Simulation summary

Ag4Cu (space group C2/c) | PET-OMat-S (machine-learned potential) | V/N: 16.7 A^3/atom
Ti3Ag (space group P4/nmm) | r2SCAN | V/N: 17.2 A^3/atom; vs experiment: Ti3Ag (P4/mmm): volume 17.31 Å³/atom (diffraction)
Pb2GeTeSe2 (space group C2/m) | OFR2 | V/N: 27.6 A^3/atom
Sc2Hf3N4 (space group P-3m1) | PET-MAD-S 1.6 (machine-learned potential) | V/N: 12.7 A^3/atom
TiWCo4Ni2 (space group Pmm2) | PBEsol | V/N: 11.2 A^3/atom
Ta3W (space group P4/mmm) | EAM (force field) | V/N: 17.3 A^3/atom
Sb3Te2 (space group C2/m) | PET-MAD-S 1.6 (machine-learned potential) (remark: doubtful) | V/N: 31.5 A^3/atom
LaPd2SbP (space group P4/nmm) | PET-OMat-S (machine-learned potential) | V/N: 20.7 A^3/atom
B2NP (space group P-4m2) | PET-OMat-S (machine-learned potential) | V/N: 8.6 A^3/atom
Y3Rh2PdIn3 (space group P-62m) | r2SCAN | V/N: 21.4 A^3/atom
BaGa (space group P63/mmc) | PET-MAD-S 1.6 (machine-learned potential) | V/N: 35.8 A^3/atom
Ta5MoCo4 (space group P4/mmm) | PBEsol | V/N: 14.3 A^3/atom